Task: estimate the DFT-r2SCAN result for ordered YOBr0.5Cl0.5 (space group P4mm, no. 99).
Answer: volume per atom 19.5 Å3/atom

Task: estimate the DFT-HSE06 result for Hf2BaO5 (space group I4/mcm, no. 140).
Answer: calculated min. direct gap 4.06 eV

Q: What does DFT-r2SCAN give for VTaYLuO8 (space group P2, no. 3)?
A: The enthalpy of formation is -3.36 eV per atom.

Q: What does r²SCAN+rVV10 give for MoSiSe3 (space group P-1, no. 2)?
A: The calculated energy band gap is 1.47 eV.

Task: estimate the DFT-r2SCAN result for NiMgSi (space group Imma, no. 74) (spin polarisation off).
Answer: crystal density 4.61 g/cm³, cohesive energy of the solid 4.07 eV per atom and DOS(EF) 0.17 per eV per atom

Q: What does r²SCAN+rVV10 give for LaLuSe3 (space group Cmcm)?
A: The volume per atom is 26.4 Å3/atom.

Q: What does DFT-HSE06 give for TaON (space group I41md)?
A: The calculated min. direct gap is 3.06 eV.
In the lab, TaON (C2/m) shows a smallest direct gap of 2.59 eV (powder, optical).

Q: What does DFT-PBE give for Nb2Tb4O11 (space group P1, no. 1)?
A: The enthalpy of formation is -3.18 eV per atom.

Q: What does DFT-r2SCAN give for Ti3MnRh2Si3 (space group Amm2)?
A: The calculated energy band gap is 0.00 eV.

Q: What does DFT-r2SCAN give for MgLi2SiO4 (space group P2/c, no. 13)?
A: The magnetic moment is 0.00 μB per atom.

Q: What does DFT-r2SCAN give for Rh4Ru3Sc8 (space group Pm-3m, no. 221)?
A: The enthalpy of formation is -0.81 eV per atom.

Task: estimate the DFT-r2SCAN result for ThPtGe (space group Amm2).
Answer: enthalpy of formation -1.17 eV per atom

Q: What does DFT-r2SCAN give for MoNbB (space group Cmcm, no. 63)?
A: The crystal density is 8.59 g/cm³, the energy relative to competing phases is 42 meV per atom, the cohesive energy of the solid is 6.64 eV per atom and the DOS(EF) is 0.38 per eV per atom.

Q: What does r²SCAN+U give for NiSm2RbO5 (space group Pnma, no. 62)?
A: The enthalpy of formation is -2.63 eV per atom.

Task: estimate the DFT-r2SCAN result for Cr2ZrWO8 (space group P2).
Answer: volume per atom 10.8 Å3/atom

Task: estimate the DFT-r2SCAN result for SnZnLu (space group P6_3/mmc, no. 194).
Answer: crystal density 9.05 g/cm³, energy relative to competing phases -42 meV per atom, cohesive energy of the solid 3.57 eV per atom and DOS(EF) 0.15 per eV per atom

Task: estimate the DFT-PBE result for Au3Pb2I13 (space group R-3, no. 148).
Answer: crystal density 2.42 g/cm³, energy relative to competing phases 4 meV per atom and cohesive energy of the solid 2.05 eV per atom

Task: estimate the G0W0 with the Bethe-Salpeter equation (from r²SCAN) result for YOBr (space group R-3m, no. 166).
Answer: lowest G₀W₀-BSE excitation energy at Q = 0 5.74 eV and calculated exciton binding energy Eb accounted for in the optical band gap 0.73 eV

Task: estimate the DFT-r2SCAN result for Re3Pa3Th4 (space group P6_3mc, no. 186).
Answer: modulus of rigidity (G) 31 GPa and E 84 GPa

Task: estimate the DFT-r2SCAN result for Al2RhFe2 (space group Cmmm, no. 65) (remark: the magnetic order is undecided).
Answer: magnetic moment 0.00 μB per atom

Task: estimate the DFT-PBE result for Ba2KO (space group Cmme, no. 67).
Answer: volume per atom 54.9 Å3/atom

Task: estimate the r²SCAN+rVV10 result for ferroelectric RDP (RbH2PO4).
Answer: volume per atom 12.9 Å3/atom
Measurements on RbH2PO4 (Fdd2) find a volume of 13.04 Å³/atom (diffraction).

Q: What does DFT-r2SCAN give for Co3KO6 (space group C2/m, no. 12)?
A: The volume per atom is 12.9 Å3/atom.

Q: What does DFT-HSE06 give for ScCuRaSe2S (space group Cmcm, no. 63)?
A: The enthalpy of formation is -1.72 eV per atom.